MS2 predicts that D03 Fe3Ga has an electronic density of states near the Fermi level (within about 0.2 eV) of 1.040 states/eV per atom, an average Fermi velocity of 2.655 10⁵ m/s, a spin polarization P close to the Fermi level of -58.71 % and a max. atomic spin moment ms of 2.425 μB. As measured, it has an ordered moment of 2.5 μB (for Fe).

PBEsol gives tetragonal Sr2TiSnO6 (No. 87) (uniaxially strained by +1.5% along [001], zero transverse strain) an electron effective mass m* of 0.59 m_e.

rev-vdW-DF2 predicts that hexagonal TiMo3Se8 (No. 187) has a mass density of 6.439 g cm⁻³, an average nearest-neighbour interatomic distance of 2.545 angstrom, a unit cell dimension a of 3.342 angstrom, a c of 25.80 angstrom and a mean bond length between the Ti site and its 6 nearest neighbours of 2.540 angstrom.

PBE gives Sn2ZrTiO6 (Amm2) a lowest optical phonon frequency at Γ (imaginary shown as negative) of -74.59 1/cm.

WC predicts that tetragonal CaCdF4 (No. 123) (at the lattice parameters of CaMgF4) has a calculated minimum direct energy gap of 4.634 eV.

optB88-vdW predicts that tetragonal ordered InAs0.5Sb0.5 (No. 115) has a volume per atom of 26.9 A^3/atom.

LDA gives AgNi (P3m1) a magnetic moment per atom of 0.24 μ_B/atom.

PBE predicts that monoclinic Sb3AgSn (No. 8) has an E_f of 0.20 eV per atom.

LDA predicts that rutile HfO2 (P42/mnm) (remark: doubtful) has a B0 of 243 GPa. When HfO2 (PbCl2 type, Pnma) is measured, the bulk modulus is 340 GPa.

r2SCAN+D3(BJ) predicts that monoclinic ordered MoS0.5SeTe0.5 (No. 11) (+2.4% biaxial (001) strain at constant perpendicular cell length) has an average nearest-neighbour interatomic distance of 2.509 angstrom, a d_min(Te–first shell) of 2.727 angstrom and a largest Te–ligand distance in the first coordination shell of 2.736 angstrom.

PBE predicts that Fe2PtNi (P2/m) (+3% uniaxial strain along [010], other dimensions held) has a magnetic moment per atom of 1.64 μ_B/atom.

WC gives tetragonal ordered GaP0.2As0.8 (No. 82) a B0 of 74 GPa.

GLLB-SC predicts that monoclinic SnPSe3 (No. 14) has a calculated band gap of 2.24 eV. Measurements on SnPSe3 (P21/c) find a band gap of 1.73 eV (single crystal).

PBEsol predicts that trigonal Co3Pd4Sn4 (No. 156) has a volume per atom of 15.8 A^3/atom.

PBE gives tetragonal Ga3As2Bi (No. 119) (at the lattice parameters of Ga3P2Bi) a single-crystal elastic constant C44 of 33.42 GPa, a Poisson's ratio νH in the Hill approximation of 0.321, a polycrystalline P-wave velocity of 4.208 km s⁻¹, a polycrystalline shear wave velocity of 2.162 km s⁻¹ and a θD^el of 248.1 K.

PBEsol predicts that orthorhombic GeSi2O6 (No. 21) (-2.25% axial strain in the [001] direction) has a largest Si–ligand distance in the first coordination shell of 1.619 angstrom and a mean strain normal to the load axis of 0.969 %.

LDA gives rhombohedral CdSnSTe (No. 160) a volume per atom of 24.6 A^3/atom.

r²SCAN gives La3Ru4Fe4B6 (Fmm2) a magnetic moment per atom of 0.20 μ_B/atom.

PBEsol predicts that WMoN2 (P-3m1) has a unit cell dimension a of 2.832 angstrom, a c of 5.696 angstrom, a mass density of 12.92 g cm⁻³, an average nearest-neighbour interatomic distance of 2.166 angstrom, a d_min(Mo–first shell) of 2.172 angstrom and a largest Mo–ligand distance in the first coordination shell of 2.172 angstrom.

rev-vdW-DF2 predicts that CdCl2-type CoCl2 ((0001) plane strained biaxially by -0.75%) has a unit cell dimension a of 3.451 angstrom, a c of 17.22 angstrom, a mass density of 3.641 g cm⁻³, an average nearest-neighbour interatomic distance of 2.409 angstrom, a d_min(Cl–first shell) of 2.409 angstrom and a largest Cl–ligand distance in the first coordination shell of 2.409 angstrom. In experiments on unstrained CoCl2 (CdCl2 type, R-3m), a = 3.544 Å. In experiments on unstrained CoCl2 (R-3m), the density is 3.356 g/cm³ (given as specific gravity).

HSE06@PBE gives a 2D form of ordered WS0.5Se1.5 (remark: doubtful) an EA of 3.35 eV.

mBJ predicts that Zn5Se2Te3 (I-4m2) has a calculated minimum direct energy gap of 2.174 eV.

PBE predicts that ScInN2 (R-3m) has an E_f of -0.77 eV per atom.

HSE06@PBE predicts that tetragonal K3NbO8 (No. 121) ((110) plane strained biaxially by +2%) has a calculated minimum direct energy gap of 5.278 eV.